Mg4Mo2O9 in P-3c1 was studied in r2SCAN, of the electrons alone, at long wavelengths, where its birefringence equals 0.191 and its refractive index equals 2.263.
Nb2Te in P4/nmm was studied in r2SCAN+D4, where its shear modulus equals 33 GPa and its Young's modulus equals 84 GPa.
Within r2SCAN, hexagonal perovskite Ba3MgIr2O9 is found to have an energy of formation of -2.15 eV/atom.
Within r2SCAN, a (0001)-oriented surface of Ca3Cu2Pb2As4 in P-3m1 is found to have a surface energy of 0.08 J/m2.
A (2 1 1)-oriented surface of Fe5Ni4 in I4/mmm was studied in r2SCAN, where its surface energy equals 2.47 J/m2.
Within r2SCAN, Ir3Ge2 in Cmcm is found to have a shear modulus of 99 GPa and a Young's modulus of 263 GPa.
Within G0W0 with spin-orbit coupling, In3VO7 in Cmcm is found to have a theoretical band gap of 2.74 eV.
AgPbSbTe3 in P3m1 was studied in r2SCANh, where its energy of formation equals -0.22 eV/atom.
Within r2SCAN, Sc2Zr3Ge4 in P41212 is found to have a net moment of 0.00 μB/atom.
Within r2SCAN, CaIrGe2 in Immm is found to have a net moment of 0.00 μB/atom.
A neutral In-site vacancy in alpha′-Ag3In was studied in r2SCAN, where its change of the net moment by a vacancy equals 0.00 μB.
Within HSE06 with spin-orbit coupling where it matters, at 300 K, Ga5As3Te3 in Cm (carriers: holes) is found to have a density-of-states mass of the holes in HSE06 of 0.35 mₑ.
A (1 1 -2)-oriented surface of Sr5Ge2N6 in C2/c was studied in r2SCAN, where its surface energy equals 0.82 J/m2.
Within r2SCAN, a (1 0 0)-oriented surface of Ru4Al3B2 in P4/mmm is found to have a surface energy of 2.26 J/m2.
Y2Co2In in Immm was studied in r2SCAN (remark: the magnetic order is undecided), where its largest atomic moment equals 1.60 μB, its magnetisation equals 0.22 T, its size of the spin polarisation at Fermi level equals 47 % and its lead of parallel spins over the best other order equals 3 meV per magnetic atom.
A (1 1 1)-oriented surface of NbSi in Cmcm was studied in RPBE, where its adsorption energy of N by RPBE equals -0.19 eV.
A (1 0 1)-oriented surface of La2NiSb in Pnma was studied in r2SCAN+rVV10, where its work function equals 3.60 eV.
A (0 0 1)-oriented surface of NbTe3 in P21/m was studied in r2SCAN+rVV10, where its work function equals 4.46 eV.
Within r2SCAN, Sc3GaC in Pm-3m is found to have a surface energy of the lowest termination of the easiest face of 1.37 J/m² and a work function of the lowest termination of the easiest face of 3.24 eV.
Within r2SCAN+rVV10, Ni6Zn3In in P21/m is found to have a shear modulus of 66 GPa and a Young's modulus of 177 GPa.
A (2 1 1)-oriented surface of Ti6AuSb in Pm-3 was studied in r2SCAN, where its work function equals 3.68 eV.
Within derived from HSE06, and from the study of doping limits (r2SCAN+rVV10, against HSE06's band edges), BaYCuTe3 in Cmcm is found to have a span between the two doping limits of 1.19 eV.
Within r2SCAN, LaHg3 in P63/mmc is found to have a net moment of 0.00 μB/atom.
Ca2CoMoO6 in C2/m was studied in r2SCAN+U, where its largest atomic moment equals 2.59 μB, its magnetisation equals 0.00 T and its lead of parallel spins over the best other order equals -13 meV per magnetic atom.
Within the study of a defect (r2SCAN, against HSE06's band edges), Co on Bi's site in Bi2MoO6 in Pca21 is found to have a defect's formation energy in mid-gap, under the growth that favours it of 1.89 eV.
Within r2SCAN, a (1 1 0)-oriented surface of rock-salt RbI is found to have a surface energy of 0.15 J/m2.
Experimentally, Li2CdSnS4 (Pmn21) has a band gap of 3.26 eV (powder, diffuse reflectance). Within HSE06, Li2CdSnS4 in Pmn21 is found to have a theoretical least direct gap of 3.09 eV and a theoretical band gap with spin-orbit coupling of 3.07 eV.
Within HSE06, K2SO3 in P-3m1 is found to have a theoretical least direct gap of 6.37 eV, a density of 2.41 g/cm³ and an energy above competing phases of 89 meV/atom.
Within r2SCAN, NiHf2N2 in I4/mmm is found to have a density of 12.62 g/cm³, an energy above competing phases of -25 meV/atom, a cohesive energy of 6.95 eV/atom and a states at Fermi level of 0.33 per eV per atom.
yavapaiite-type BaGe(PO4)2 in C2/m was studied in an estimate of Ce³⁺'s light (r2SCAN+U ΔSCF and a learned potential's force constants, scaled to measurement), where its estimated energy of Ce³⁺'s 5d-4f emission equals 4.00 eV.
Within r2SCAN, the (111) surface of Sc4Ni3Rh in Pmmm (no spin) is found to have a surface energy of 1.60 J/m2.
Within r2SCAN+rVV10, Na2SrO2 in P-3m1 is found to have a shear modulus of 45 GPa and a Young's modulus of 111 GPa.